Simulation summary

Calculations on N-site C (next to 1 Ge and 2 Si) in ordered Ge$_{0.5}$Si$_{2.5}$N$_{4}$ (I$\bar{4}$, No. 82) (1 out of 16) with DFT-LDA yield a net spin moment of the cell of 1 μB and a largest spin moment on one atom of 0.685 μB.
With DFT (PBEsol), we obtain for the (100) surface of CoNiCu2 (I-4m2) (5.3 Å film) a net moment of 0.57 μB per atom.
With DFT (PBEsol), we obtain for ordered Fe$_{3}$NiAs$_{0.5}$P$_{1.5}$ (Pm, No. 6) a mean distance from P to its 9 nearest neighbours of 2.317 Å and a mean distance from As to its 9 nearest neighbours of 2.405 Å.
Calculations on neutral interstitial O in ordered Sc$_{0.5}$Al$_{0.5}$N (R$\bar{3}$m, No. 166) (supercell size: 28 atoms) with DFT (PBE) yield a largest shift of a host atom of 0.478 Å.
With HSE06@PBE, we obtain for Sn$_{3}$ZnO$_{4}$ (Amm2, No. 38) a theoretical band gap of 1.34 eV.
Calculations on Pt$_{2}$CuAl$_{6}$ (I4/mmm, No. 139) with DFT (PBE) yield a density of states within about 0.2 eV of the Fermi level of 0.368 states/eV per atom.
Calculations on a sheet of GaTe (R3m) (2 layers) with optB88-vdW yield a hole mass (harmonic mean over directions) of 1.284 m_e.
Calculations on Ge-site Sb in GeSi$_{5}$ (P$\bar{1}$, No. 2) (1 out of 4) with DFT (PBEsol) (remark: doubtful) yield a substitution energy of 0.78 eV.
With PET-OMat-S (machine-learned potential), we obtain for a neutral W-on-Co antisite (next to 8 Co and 4 W) in TaWCo$_{6}$ (P4/mmm, No. 123) (biaxially strained by -3.6% in the (001) plane, supercell of 32 atoms, pure-element chemical potentials) a defect formation energy of 2.15 eV.
Calculations on TiWO$_{4}$ (Pc, No. 7) with DFT (PBEsol) yield a volume of 9.9 Å³ per atom.
With DFT (PBE), we obtain for ordered Zn$_{3}$Al$_{1.5}$Ga$_{0.5}$O$_{6}$ (Pm, No. 6) an energy of formation of -1.94 eV per atom.
With revPBE, we obtain for PtFeCo$_{3}$Ni$_{3}$ (C2/m, No. 12) a net moment of 1.25 μB per atom.
Calculations on an ordered Ga$_{0.75}$Al$_{0.25}$P$_{0.5}$As$_{0.5}$(010) slab (Cm, No. 8) (8.0-Å-thick slab) with MACE-MPA-0 (machine-learned potential) yield a surface energy of 0.65 J/m².
Calculations on ordered Al$_{0.5}$InGa$_{0.5}$NAs (P2, No. 3) with r²SCAN+rVV10 (remark: doubtful) yield a density of states within about 0.4 eV of the Fermi level of 0.119 states/eV per atom.
In experiments on SiC (F-43m), a = 4.359 Å (β (fcc)) and the density is 3.22 g/cm³ (β, X-ray density). Calculations on 3C-SiC (F-43m) with DFT (PBE) yield a lattice constant a of 4.380 Å, a density of 3.170 g/cm³, a mean distance to the nearest neighbour of 1.896 Å and a shortest distance between two atoms other than H of 1.896 Å.
Calculations on Ir-site Fe in A15 Ti$_{3}$Ir (1 out of 8) with DFT (PBE) yield a lattice constant a of 5.005 Å, a mean distance from the doped site to its 12 nearest neighbours of 2.771 Å and a change in volume per atom of -0.619 %.
As measured, undoped WS2 (P63/mmc) has a band gap of 1.4 eV (indirect, bulk). Calculations on a neutral S-on-W antisite in 2H-tungsten disulphide (supercell size: 24 atoms) with HSE06 hybrid DFT (remark: doubtful) yield a theoretical widest gap near the Fermi level of 0.631 eV.
With DFT (PBEsol), we obtain for Ca-site Zr in Ca$_{2}$Pd$_{3}$Ge (R$\bar{3}$m, No. 166) (25% Zr doping) a density of states within about 0.4 eV of the Fermi level of 0.513 states/eV per atom.
Calculations on a neutral In vacancy in Cu3In2AlO6 (C2/m) (36-atom cell) with DFT (PBEsol) yield a largest spin moment on one atom of 0.224 μB.
Calculations on Se-site Sb (site 3 of 3) in ordered CdSe$_{0.5}$Te$_{0.5}$ (Cm, No. 8) (16.7% Sb doping) with DFT (PBE) yield a lattice constant a of 15.06 Å, a lattice constant b of 4.518 Å, a lattice constant c of 13.01 Å, a mean distance from the doped site to its 4 nearest neighbours of 2.798 Å and a change in volume per atom of 1.422 %.
Experimentally, SrTiO3 (Pm-3m) has a bulk modulus of 174 GPa. With optB88-vdW, we obtain for cubic strontium titanium oxide (Pm$\bar{3}$m, No. 221) a bulk modulus of 179 GPa.
Calculations on Ni substituting for Au (next to 12 Au) in CuAu7 (Fm-3m) (3.57% Ni) with optB88-vdW yield a density of states within about 0.4 eV of the Fermi level of 0.355 states/eV per atom.
Calculations on the (110) surface of RbKCl2 (P4/mmm) (6.3 Å film) with DFT-LDA yield a surface energy of 0.17 J/m².
Calculations on lithium hexafluorostannate (Li$_{2}$SnF$_{6}$) (P$\bar{3}$1m, No. 162) with r²SCAN+D3(BJ) yield an energy of formation of -3.02 eV per atom.
In the lab, undoped BaZr0.5Sn0.5O3 (alloy, Pm-3m) shows a band gap of 4.2 eV (UV-vis diffuse reflectance at room temperature). Calculations on Zr-site In in Ba$_{2}$ZrSnO$_{6}$ (Fm$\bar{3}$m, No. 225) (1 out of 4) with DFT (PBE) yield a theoretical widest gap near the Fermi level of 2.917 eV and a theoretical gap between filled and empty levels of 0.000 eV.
With DFT (PBEsol), we obtain for the (100) surface of SnPtTe4 (C2/m) (21.9 Å film) a work function of 4.57 eV.
Calculations on the (10-10) surface of PbSnS2 (R-3m) (8.3 Å film) with PET-MAD-S 1.6 (machine-learned potential) yield a surface energy of 0.33 J/m².
Calculations on lutetium niobate (LuNbO$_{4}$) (P2/c, No. 13) with DFT (PBEsol) (remark: doubtful: it includes the strain energy of another functional's geometry) yield an energy of formation of -3.21 eV per atom.
With r²SCAN+D3(BJ), we obtain for the (110) surface of Li2ClF (P4/mmm) (16.5 Å film) a surface energy of -0.10 J/m².
With HSE06@PBE, we obtain for Ba$_{2}$ZrPbO$_{6}$ (Fm$\bar{3}$m, No. 225) a theoretical widest gap near the Fermi level of 4.047 eV and a theoretical gap between filled and empty levels of 4.047 eV.
Calculations on ordered CdS$_{0.6}$Se$_{0.4}$ (Cm, No. 8) with HSE06@PBE yield a theoretical widest gap near the Fermi level of 1.508 eV and a theoretical gap between filled and empty levels of 1.508 eV.
Calculations on Hf$_{2}$Ge (I4/mcm, No. 140) with TPSS yield a density of states within about 0.4 eV of the Fermi level of 0.394 states/eV per atom.